Simulation summary

M06-SX run on AlIn2PAs2 (Cm) finished: calculated direct gap E_g,dir = 1.638 eV, reciprocal of the direction-averaged inverse hole effective mass = 0.203 m₀
PBEsol run on Cu2AuHg5 (I4/mmm) finished: cell volume per atom = 18 Å3/atom
HSE06 run on SrLi2I4 (C2/m) finished: cell volume per atom = 40 Å3/atom
HSE06 run on RuLiO3 (Pmmm) finished: density of states within about 0.2 eV of the Fermi energy = 0.241 states/eV per atom
r2SCAN run on Rb2AsPS4 (P1) finished: formation energy per atom = -0.8 eV atom⁻¹
DD-PBE0 run on Al4C2SSe (I-4), [100]–[001] shear strain: +5.4% finished: calculated energy gap = 2.2 eV
PBEsol run on AlGa2ScO6 (R-3) finished: ε_s = 17
PBEsol run on Ag2Sc2S3Se (C2), +2% biaxial strain in the (001) plane, other dimensions held finished: ε_s = 10
PBEsol run on L12 FeNi3 (Pm-3m), -3% strain along [110], no Poisson relaxation finished: net magnetic moment μ = 1.2 μB/atom [experiment: unstrained FeNi3 (Pm-3m): saturation moment per atom = 1.183 μB (magnetic induction)]
HSE06 run on InAsO4 (indium arsenate) (I41/amd) finished: electron effective mass = 0.26 m₀
AM05 run on SnNi2Zr2 (Cmmm) finished: cell volume per atom = 17 Å3/atom [experiment: SnNi2Zr2 (P4/mbm): volume = 17.05 Å³/atom (diffraction)]
SevenNet-l3i5 (machine-learned potential) run on cubic calcium fluoride, under uniaxial strain of +1% in the [110] direction finished: cell volume per atom = 14 Å3/atom [experiment: unstrained CaF2 (Fm-3m): volume = 13.59 Å³/atom (diffraction)]